Ra3BaPt2 [P3m1]
functional: r²SCAN
atomic volume: 48.6 Å³/atom

Na₂BeSiSe₄ [I-42m]
functional: r²SCAN
atomic volume: 21.5 Å³/atom

CsBiF₄ [Pnma]
functional: rev-vdW-DF2
atomic volume: 17.4 Å³/atom

BaIrB [Cmce]
functional: r²SCAN
atomic volume: 21.6 Å³/atom

PbCrSe2 [Cmcm]
functional: r²SCAN
atomic volume: 26.3 Å³/atom

LiScS₂ [R-3m]
functional: r²SCAN
atomic volume: 18.0 Å³/atom

K₂TlSb₂ [Pnma]
functional: r²SCAN
atomic volume: 39.2 Å³/atom

Ta2Nb3 [Fmmm]
functional: r²SCAN
atomic volume: 18.0 Å³/atom

HgI₄ [C2/c]
functional: r²SCAN+rVV10
atomic volume: 42.0 Å³/atom

ThNBr [P4/nmm]
functional: rev-vdW-DF2
atomic volume: 21.1 Å³/atom

ScOF [R-3m]
functional: r²SCAN
atomic volume: 10.8 Å³/atom
experiment: ScOF (P21/c): volume 11.46 Å³/atom (diffraction)

Sr₂CuGa [R3m]
functional: r²SCAN
atomic volume: 33.6 Å³/atom

WBe₂ [Fd-3m]
functional: PBEsol
atomic volume: 10.3 Å³/atom

TlBCl₄ [I4₁/a]
functional: r²SCAN
atomic volume: 26.5 Å³/atom

Sr₃SnN [Pm-3m]
functional: r²SCAN
atomic volume: 28.7 Å³/atom

NaLiHg₂ [P4/mmm]
functional: r²SCAN
atomic volume: 21.3 Å³/atom